DFT results

Formula & Space group & System & Method & Remark & Result & expt. \\
\hline
ordered Sn0.75Ge0.25O & C2/m, #12 & pressurized to 1.5 GPa & GLLB-SC & - & harmonic average of the effective mass of holes over crystal directions 1.288 m_e & - \\
ordered Cs0.5Na0.5Cl & Cmcm, #63 & - & SCAN & - & harmonic average of the effective mass of holes over crystal directions 1.510 m_e & - \\
ordered SrHf0.5Zr0.5O3 & P4/mcc, #124 & - & PBEsol & doubtful & harmonic average of the effective mass of holes over crystal directions 2.507 m_e & - \\
alpha-GeSe & Pnma & - & MS2 & - & harmonic average of the effective mass of holes over crystal directions 0.346 m_e & - \\
MgMnS2 & R3m, #160 & - & LDA & not the ground state & harmonic average of the effective mass of holes over crystal directions 0.435 m_e; maximum local spin moment 4.700 μB & - \\
BiLiO3 & C2/m, #12 & - & PBE & - & harmonic average of the effective mass of holes over crystal directions 1.682 m_e & - \\
BaS3Sn & P6_3/mmc, #194 & - & revPBE & - & harmonic average of the effective mass of holes over crystal directions 0.658 m_e; elastic stiffness c11 67.16 GPa; elastic stiffness c12 24.46 GPa; elastic stiffness c13 9.58 GPa; elastic stiffness c33 91.78 GPa & - \\
GaAs & F-43m & on the lattice of GaP & SCAN & - & harmonic average of the effective mass of holes over crystal directions 0.150 m_e & unstrained GaAs (F-43m): hole mass = 0.45 m_e (valence band mass) \\
ordered In0.6Al0.4P0.6As0.4 & Cm, #8 & -1.5% equibiaxial strain in (001) & PBEsol & - & harmonic average of the effective mass of holes over crystal directions 0.344 m_e; elastic strain energy 4.047 meV atom⁻¹; average of the two in-plane principal stresses (tension taken as positive) -1.779 GPa & - \\
In2GaP3 & I-4m2 & -2% biaxial strain in the (110) plane & TASK & - & harmonic average of the effective mass of holes over crystal directions 0.237 m_e & - \\
Mg2GeSiO6 & R3 & +1% biaxial strain in the (0001) plane, other dimensions held & PBEsol & - & harmonic average of the effective mass of holes over crystal directions 2.304 m_e; elastic strain energy 3.013 meV atom⁻¹; average of the two in-plane principal stresses (tension taken as positive) 5.294 GPa & - \\
O8Sc2TaV & I-4, #82 & +3% (001) biaxial strain, out-of-plane dimension fixed & PBEsol & doubtful & harmonic average of the effective mass of holes over crystal directions 2.095 m_e & - \\
ordered GaP0.5As0.5 & P3m1, #156 & - & PBEsol+D3 & - & harmonic average of the effective mass of holes over crystal directions 0.165 m_e & - \\
orthorhombic Br2Ca & - & -0.5% axial strain in the [010] direction & GLLB-SC & - & harmonic average of the effective mass of holes over crystal directions 1.032 m_e & - \\
rocksalt BaSe & - & - & AM05 & - & harmonic average of the effective mass of holes over crystal directions 0.476 m_e & - \\
SrCaPbTiO6 & I-4 & -2.25% biaxial strain in the (001) plane, other dimensions held & PBEsol & doubtful & harmonic average of the effective mass of holes over crystal directions 3.646 m_e & - \\
Li2GaAlO4 & C2/m & +2% biaxial strain in the (001) plane & PBE+D3 & doubtful & harmonic average of the effective mass of holes over crystal directions 1.223 m_e & - \\
AlInN6Sc4 & Cm, #8 & - & vdW-DF-cx & - & harmonic average of the effective mass of holes over crystal directions 0.550 m_e & - \\
S4Se2Sn3 & P3m1, #156 & - & LDA & - & harmonic average of the effective mass of holes over crystal directions 0.551 m_e; relative energy vs. the P-3m1 ordering with 17% heteroatomic pairs 2.151 meV atom⁻¹ & - \\
GaS & R3m & +3.6% uniaxial strain along [0001] & PBE+D3(BJ) & - & harmonic average of the effective mass of holes over crystal directions 0.497 m_e; elastic strain energy 2.129 meV atom⁻¹; uniaxial normal stress (compression negative) 0.986 GPa & - \\
Al2Ga3InP6 & R3, #146 & uniaxial ε_[1-100] = +1%, ε_⊥ = 0 & PBEsol & - & harmonic average of the effective mass of holes over crystal directions 0.292 m_e; elastic strain energy 0.868 meV atom⁻¹; uniaxial normal stress (compression negative) 1.429 GPa & - \\
fluorite-type Cl2Sr & - & - & PBEsol & - & harmonic average of the effective mass of holes over crystal directions 1.006 m_e & - \\
ordered Hf0.5Zr0.5SnSe4 & - & two-dimensional structure & PBEsol & - & harmonic average of the effective mass of holes over crystal directions 0.253 m_e & - \\
K2NiF4-type Ca2SiO4 & I4/mmm & -1% biaxial strain in the (110) plane & r²SCAN & doubtful & harmonic average of the effective mass of holes over crystal directions 1.146 m_e & - \\
FH3Na4 & Pm-3m, #221 & -0.5% axial strain in the [110] direction & PBEsol & doubtful & harmonic average of the effective mass of holes over crystal directions 1.402 m_e & - \\
ordered MoS0.25Se1.75 & Pm, #6 & - & LDA & - & harmonic average of the effective mass of holes over crystal directions 0.917 m_e & - \\
O5TiW & Pmc2_1, #26 & - & PBE & doubtful & harmonic average of the effective mass of holes over crystal directions 3.874 m_e & - \\
I2Sr & Fm-3m, #225 & +3% (001) biaxial strain, out-of-plane dimension fixed & GLLB-SC & - & harmonic average of the effective mass of holes over crystal directions 0.705 m_e & - \\
Ga2N5Sc2Y & R-3m, #166 & - & r²SCAN & - & harmonic average of the effective mass of holes over crystal directions 0.658 m_e & - \\
AlGa5N6 & R3, #146 & +1% axial strain in the [0001] direction & PBEsol+D3(BJ) & - & harmonic average of the effective mass of holes over crystal directions 0.506 m_e & - \\
CdCl2-type Cl2Ni & - & -3% equibiaxial strain in (0001) & LDA & - & harmonic average of the effective mass of holes over crystal directions 1.137 m_e; maximum local spin moment 1.403 μB & unstrained Cl2Ni (R-3m): ordered moment = 2.11 μB (for Ni) \\
Hg2Mg4SSeTe4 & C2, #5 & - & revTPSS & - & harmonic average of the effective mass of holes over crystal directions 0.325 m_e & - \\